{"compound": "C6H18Cl2N2Pd", "space_group": "C2/m", "method": "r2SCAN+rVV10", "length of lattice vector a [Å]": 8.774, "unit-cell edge length c [Å]": 7.476, "crystallographic density D_x [g/cm^3]": 1.832, "average nearest-neighbor distance [Å]": 1.195, "conventional unit cell angle β [deg]": 92.48, "expt.": "a = 8.929, b = 8.437, c = 7.542 Å (single crystal, 293 K, single-crystal X-ray diffraction, on the paper's own axes)"}
{"compound": "intermetallic LaBi", "space_group": "P4/mmm", "system": "in the LaSb lattice", "method": "PBEsol+D3", "remark": "doubtful", "mean Fermi velocity ⟨v_F⟩ [10⁵ m/s]": 4.243}
{"compound": "ZrMnZn3Hg", "space_group": "R3m", "method": "AM05", "net spin moment [μB per atom]": 0.20}
{"compound": "potassium sodium tantalum oxide (K2NaTa3O9)", "space_group": "P-3m1", "method": "BLYP", "calculated direct gap E_g,dir [eV]": 2.482}
{"compound": "intermetallic Pd8Mn", "space_group": "I4/mmm", "system": "AFM, alternating (001) planes", "method": "HSE06", "remark": "doubtful: it includes the strain energy of another functional's geometry", "energy relative to the FM-initialized state [meV per Mn atom]": 228.6}
{"compound": "iron oxide (Fe6O)", "space_group": "P-31m", "method": "SCAN", "N(E) within ~0.2 eV of E_F [states/eV per atom]": 0.707, "degree of spin polarisation around E_F [%]": -72.79, "largest local spin magnetic moment μ_spin [Bohr magnetons]": 2.898}
{"compound": "B2Al5P7", "space_group": "R3m", "system": "under an applied pressure of 6 GPa", "method": "r2SCAN", "length of lattice vector a [Å]": 3.613, "unit-cell edge length c [Å]": 63.39, "crystallographic density D_x [g/cm^3]": 2.596, "average nearest-neighbor distance [Å]": 2.164, "d_min(P–first shell) [Å]": 1.950, "longest P–neighbour distance in the first coordination sphere [Å]": 2.326}
{"compound": "intermetallic Ca2Au5Al2", "space_group": "P4/mmm", "system": "-0.5% (100) biaxial strain", "method": "r2SCAN", "strain energy E_s [meV atom⁻¹]": 0.462, "mean in-plane stress σ_∥ (positive = tensile) [GPa]": -0.676}
{"compound": "K2Se5", "space_group": "C2/m", "system": "at 4 GPa", "method": "MACE-MPA-0 (machine-learned potential)", "mean atomic volume [Å3/atom]": 26.2}
{"compound": "ordered Zr0.5Ti0.5N", "space_group": "C2/m", "method": "mBEEF", "N(E) within ~0.4 eV of E_F [states/eV per atom]": 0.392}
{"compound": "intermetallic AgCu2Al4", "space_group": "R-3m", "system": "in the AgCu2Sn4 lattice", "method": "r2SCAN", "average nearest-neighbor distance [Å]": 2.625, "mean radius of the first coordination shell around the aluminum site [Å]": 2.709}
{"compound": "Ta4Al2CN", "space_group": "P312", "method": "PBEsol", "mean atomic volume [Å3/atom]": 13.9}
{"compound": "calcium nickel silver antimonide (Ca2Ni4AgSb3)", "space_group": "P-4m2", "method": "vdW-DF3-opt1", "N(E) within ~0.2 eV of E_F [states/eV per atom]": 0.535}
{"compound": "intermetallic V3FeCo4", "space_group": "I4/mmm", "system": "under an applied pressure of 7.5 GPa", "method": "r2SCAN", "remark": "doubtful", "net spin moment [μB per atom]": 0.00}
{"compound": "intermetallic NbAl2Co", "space_group": "I4/mmm", "system": "FM ordering", "method": "PBEsol", "N(E) within ~0.4 eV of E_F [states/eV per atom]": 1.087, "degree of spin polarisation around E_F [%]": -10.04, "largest local spin magnetic moment μ_spin [Bohr magnetons]": 0.537}
{"compound": "intermetallic Ti2Co5NiAl4", "space_group": "I4/mmm", "method": "OFR2", "mean atomic volume [Å3/atom]": 11.8}